[LDA+SOC] SrO2 (Cmcm): calculated electronic band gap = 2.49 eV
[GFN1-xTB (tight binding)] spinel Si3N4, +2.4% strain along [001], no Poisson relaxation: calculated electronic band gap = 4.32 eV [experiment: unstrained Si3N4 (c (cubic), Fd-3m): band gap 4.8 eV]
[HSE12] Hf2W2N3 (Imm2): calculated electronic band gap = 0.00 eV
[LDA] CsTe (Pbam): calculated electronic band gap = 1.02 eV
[HSE06] HgMgZn2SeTe3 (Pm): calculated electronic band gap = 1.08 eV
[r2SCAN+rVV10] SnTaF6 (Fm-3m), constrained to the FeTaF6 lattice: calculated electronic band gap = 0.00 eV
[LAK] TlPF6 (R-3m): calculated electronic band gap = 6.46 eV
[optB88-vdW] Hf2Mo (I4/mmm): calculated electronic band gap = 0.00 eV
[BEEF-vdW] TaNbPt2 (C2/m), ε_biax = +1.6% in the (001) plane: calculated electronic band gap = 0.00 eV
[r²SCAN] BaCu3B2 (P6/mmm): calculated electronic band gap = 0.00 eV
[optPBE-vdW] Pb2SnSTe2 (Imm2): calculated electronic band gap = 0.34 eV
[HLE17] S (Cmme): calculated electronic band gap = 1.17 eV [experiment: S (Fddd): band gap 2.5 eV]
[mBEEF] Cs2PtCl6 (Fm-3m): calculated electronic band gap = 2.49 eV [experiment: optical gap 2.16 eV (powder)]
[r²SCAN] Ti3In (I4/mmm), [001] axis strained uniaxially by +2%: calculated electronic band gap = 0.00 eV
[HSE12s] GaAl3As2PSb (Cm): calculated electronic band gap = 1.19 eV
[DD-r2SCANH] Ga3AlN4 (P-43m), ε_biax = +1.6% in the (001) plane: calculated electronic band gap = 3.87 eV [experiment: Al0.25Ga0.75N (alloy): optical gap 4.2 eV (film, nanostructure, 10 K, approximate absorption edge, waveguide layer in GaN quantum dot heterostructure, photoluminescence excitation)]